Calculated properties

We ran r2SCANh on Ag15Ga16NaS24Te8 in P1, no. 1 and found that its theoretical bandgap energy is 2.04 eV.

We ran r2SCAN on Ta16AlC8As7 in P-6m2 and found that its bulk modulus B_0 is 227 GPa.

We ran r2SCAN+U ΔSCF, scaled to measurement on NaO6Sr3Ta in R-3c, no. 167 and found that its Ce³⁺ 4f→5d_1 excitation energy is 3.08 eV and its E_em(Ce³⁺, 5d → 4f) is 2.73 eV.

When S4Y2Zn in Pnma, no. 62 is calculated with r2SCAN+rVV10, the average volume per atom is 23.8 A^3/atom.

When the (111) facet of Ag2CaTe2 in Pnma, no. 62 is calculated with r2SCAN+rVV10, the E_surf is 0.47 J/m2.

We ran r2SCAN on the (10-11) facet of SeTe2Y4 in R-3m, no. 166 and found that its work function Φ is 3.14 eV.

We ran r2SCAN+rVV10 on CuGaS4Zn2 in I-42m, no. 121 and found that its average volume per atom is 18.9 A^3/atom. When CuGaS4Zn2 (I-42m) is measured, the volume is 19.03 Å³/atom (299 K, diffraction).

We ran r2SCAN on Hg2Mo2O7 in P-1, no. 2 and found that its calculated density is 7.05 g/cm^3, its signed distance to the hull of all other phases (positive above) is -7 meV atom⁻¹ and its cohesive energy is 4.55 eV/atom.

When the (01-1) facet of Ir17La27Zn in P1, no. 1 is calculated with r2SCAN, the E_surf is 0.76 J/m2.

When wurtzite-stannite CdGeLi2S4 is calculated with HISS, the theoretical E_g (HISS) is 3.98 eV and the theoretical E_g^dir − E_g (HISS) is 0.00 eV. When it is measured, the band gap is 3.15 eV.

We ran r2SCAN on the (110) facet of pyrochlore bismuth stannate (remark: may be polar) and found that its E_surf is 1.19 J/m2.

When the (001) surface of Y2CoGe4 in Amm2 (no spin) is calculated with r2SCAN, the E_surf is 1.23 J/m2.

We ran r2SCAN on FeO9Rh2Sr4 in P321, no. 150 and found that its bulk modulus B_0 is 119 GPa.

We ran r2SCAN on Bi2O6Sr in P-31m, no. 162 and found that its ΔH_f is -1.49 eV/atom.

We ran r2SCAN on CNiZr3 in Cmcm, no. 63 and found that its bulk modulus B_0 is 149 GPa.

When Au2Sc2Tl in P4/mbm, no. 127 is calculated with r2SCAN+rVV10, the ΔH_f is -0.71 eV/atom.

We ran r2SCAN+rVV10 on the (11-20) facet of CuS2Sc in P3m1, no. 156 and found that its E_surf is 0.91 J/m2.

We ran GW (G0W0@r2SCAN) on GaSiTe in R-3m, no. 166 (start: r²SCAN) and found that its theoretical bandgap energy is 1.46 eV.

When the (110) facet of Ga4GeSb2Te in I-4, no. 82 (slab: large) is calculated with the study of adsorption in HSE06+D4 (starting from r2SCAN's structures) (remark: at this coverage), the hydrogen adsorption energy E_ads at the HSE06-D4 level is -0.03 eV.

We ran HSE06 on CaGe4O12Y2 in P4/nbm, no. 125 and found that its magnetic moment per atom is 0.00 μB per atom.

When HfO48Sn15Sr16 in I4/m, no. 87 is calculated with HSE06, the magnetic moment per atom is 0.00 μB per atom.

When cubic zirconium tungstate in P213, no. 198 is calculated with r2SCAN+rVV10, the calculated density is 5.03 g/cm^3, the signed distance to the hull of all other phases (positive above) is 87 meV atom⁻¹ and the cohesive energy is 6.79 eV/atom. In the lab, it shows a density of 5.072 g/cm³.

We ran r2SCAN on Gd3O3Sb in C2/m, no. 12 and found that its average volume per atom is 19.3 A^3/atom. Experiment gives it a volume of 19.30 Å³/atom (293 K, diffraction).

When Ag2O6TeTi in R3, no. 146 is calculated with HSE06, the theoretical bandgap energy is 2.40 eV.